## ordered Hf₀.₅Ti₀.₅WSi₂ [Pm], +0.5% biaxial strain parallel to (001)
SevenNet-0 (machine-learned potential) results
V/N: 15 Å³ per atom

## ordered In₁.₅Al₁.₅N₂As [P3m1]
r²SCAN results
V/N: 17 Å³ per atom

## Ba₂TiSnO₆ [Fm3̄m]
PBEsol results
V/N: 13 Å³ per atom

## epsilon-Hf₃N₂, uniaxially strained by -1% along [0001]
RPBE results
V/N: 14 Å³ per atom

## CsVMo₂O₈ [P3̄m1]
PET-OMat-S (machine-learned potential) results
V/N: 20 Å³ per atom
observed: volume = 18.45 Å³/atom (diffraction)

## Ge₂As₂Te₅ [P3̄m1], uniaxially strained by +0.5% along [112̄0]
rev-vdW-DF2 results
V/N: 28 Å³ per atom

## ordered Ge₀.₄Si₀.₆ [Cm]
GFN1-xTB (tight binding) results
V/N: 23 Å³ per atom

## LiInCl₄ [R3̄m], at 4 GPa
PET-OMAD-S (machine-learned potential) results
V/N: 20 Å³ per atom

## Ga3P2As [Cm]
MACE-MPA-0 (machine-learned potential) results
V/N: 22 Å³ per atom

## Ga₃AlIn₂N₆ [P31m], uniaxially strained by -1.5% along [11̄00]
PET-OMat-S+D3(BJ) (machine-learned potential) results
V/N: 13 Å³ per atom

## ordered In₀.₄Ga₀.₂Al₀.₄P [R3m], -0.5% biaxial strain parallel to (101̄0)
PBEsol results
V/N: 22 Å³ per atom

## LiAg₇ [Fm3̄m]
r²SCAN results
V/N: 17 Å³ per atom

## LiC [Immm], +3% uniaxial strain along [001]
PET-MAD-S 1.6 (machine-learned potential) results
V/N: 12 Å³ per atom
observed: unstrained LiC (Immm): volume = 11.99 Å³/atom (diffraction)

## TiPO4 [Cmcm], -1% biaxial strain in the (010) plane
PBEsol results
V/N: 11 Å³ per atom
observed: unstrained TiPO4 (Cmcm): volume = 11.09 Å³/atom (diffraction)

## NbWSe₄ [P6̄m2]
rVV10 results
V/N: 22 Å³ per atom

## ordered Cs₁.₅Rb₀.₅LiInI₆ [R3m]
PET-MAD-S 1.6 (machine-learned potential) results
V/N: 41 Å³ per atom